DFT results

Calculations on Al3 Cu1 Ni2 (space group No. 74) with HISS yield a calculated bandgap energy of 0.00 eV.

With HSE06, we obtain for Hf2GaSi3 (space group R-3m) (on the lattice of Hf2GaAl3) a calculated bandgap energy of 0.00 eV.

With BEEF-vdW, we obtain for In1 Nb1 Sn1 (space group No. 63) a calculated bandgap energy of 0.00 eV.

Calculations on O3 Te1 (space group No. 182) with SG4 yield a calculated bandgap energy of 0.26 eV. In the lab, O3 Te1 (VF3-type rhombohedral (phase I, beta-O3 Te1), R-3c) shows a band gap of 3.25 eV (powder).

With HSEsol, we obtain for Cr2 Mn1 Se4 (space group No. 2) (remark: doubtful) a calculated bandgap energy of 1.37 eV.

Calculations on K4H3F (space group I4/mmm) with WC yield a calculated bandgap energy of 3.58 eV.

With HSE06, we obtain for Co1 Mn1 (space group No. 123) a calculated bandgap energy of 0.00 eV.

With r2SCANh, we obtain for rhombohedral KNbO3 (-1% (0001) biaxial strain) a calculated bandgap energy of 3.44 eV.

With LDA, we obtain for Nb2Ru (space group P4/mmm) a calculated bandgap energy of 0.00 eV.

Calculations on WC-type NbN (space group P-6m2) with TM yield a calculated bandgap energy of 0.00 eV. Experimentally, NbN (phase not stated) has a band gap of 0 eV (a metal, no gap).

Calculations on Bi3 Cs1 Mg4 (space group No. 123) with HSE06 yield a calculated bandgap energy of 1.17 eV.

With r²SCAN, we obtain for zincblende CoN (at a pressure of 3 GPa) a calculated bandgap energy of 0.00 eV.